[PBEsol+D3(BJ)] GaHTe [No. 1] (remark: doubtful: it relaxed to a cell whose proportions differ from the given one's by over 8%): mean atomic volume = 22.1 A^3/atom
[r2SCAN-L] PdSnBi2 [Cmmm]: mean atomic volume = 27.9 A^3/atom
[PBEsol] Ge4HfMo [No. 12]: mean atomic volume = 16.1 A^3/atom
[HISS+SOC] Ba6NaCd2In3 [Immm], +1% biaxial strain in the (010) plane: mean atomic volume = 40.3 A^3/atom
[r²SCAN] NiSiZr [No. 189]: mean atomic volume = 14.9 A^3/atom
[AM05] cubic perovskite Br3CaCs [No. 221], +0.5% [001] uniaxial strain: mean atomic volume = 37.4 A^3/atom
[r2SCAN+D4] BeMgS4Zn2 [No. 111]: mean atomic volume = 18.7 A^3/atom
[HSE12s] CGe2Pb3 [No. 119]: mean atomic volume = 26.8 A^3/atom
[r2SCAN+D3(BJ)] BiF12MgSb [No. 1], under biaxial strain of +3% in the (001) plane: mean atomic volume = 13.8 A^3/atom
[HISS] In2NV6 [No. 225]: mean atomic volume = 13.3 A^3/atom
[r2SCAN+D3(BJ)] HfNO2Y [No. 24]: mean atomic volume = 13.0 A^3/atom
[rVV10] Zr2WS2Se4 [P3m1]: mean atomic volume = 23.3 A^3/atom
[PBEsol] At2CsFr [No. 123], under biaxial strain of -0.8% in the (001) plane: mean atomic volume = 49.6 A^3/atom
[MS2] Al4As2NP [No. 111]: mean atomic volume = 18.4 A^3/atom
[SG4] half-Heusler ZrNiGe [F-43m], -1.5% biaxial strain in the (001) plane: mean atomic volume = 16.1 A^3/atom
[OFR2] V2WMo [Fm-3m]: mean atomic volume = 14.2 A^3/atom
[HSE06] MgCd2HgTe4 [P-42m], at 4 GPa: mean atomic volume = 32.1 A^3/atom
[r²SCAN] CuNi6Ta [No. 187]: mean atomic volume = 11.4 A^3/atom
[PBEsol] InB3N4 [Cm], -0.5% biaxial strain in the (001) plane: mean atomic volume = 8.5 A^3/atom
[r²SCAN] As2Ga2In5P5 [No. 160], under biaxial strain of +1.5% in the (0001) plane: mean atomic volume = 25.5 A^3/atom
[PBEsol] RbMgTlF4 [I4mm], +1.2% biaxial strain in the (001) plane: mean atomic volume = 16.4 A^3/atom
[r²SCAN] CaMgIn [P4/nmm]: mean atomic volume = 27.9 A^3/atom
[PBEsol] La2NiPtZn4 [No. 38]: mean atomic volume = 18.7 A^3/atom
[LDA] Al5N4Sb [No. 160]: mean atomic volume = 13.0 A^3/atom
[HISS+SOC] SrPdZn4 [F-43m]: mean atomic volume = 17.4 A^3/atom
[PBEsol] Ge3PbSi [No. 44]: mean atomic volume = 25.3 A^3/atom
[PBEsol] GaHfNbTi [No. 99]: mean atomic volume = 17.4 A^3/atom
[r²SCAN] CaInLa2N [No. 123]: mean atomic volume = 26.2 A^3/atom
[LDA] NbAuAl [I4mm]: mean atomic volume = 16.0 A^3/atom
[LDA] beta-W, under biaxial strain of -1.2% in the (110) plane: mean atomic volume = 15.4 A^3/atom; vs expt.: unstrained W (Pm-3n): volume = 16.42 Å³/atom (diffraction)
[r²SCAN] In2Al3AsBi4 [R3m]: mean atomic volume = 32.6 A^3/atom
[AM05] ordered In0.25Ga0.75As [No. 25], under biaxial strain of -1% in the (010) plane: mean atomic volume = 24.2 A^3/atom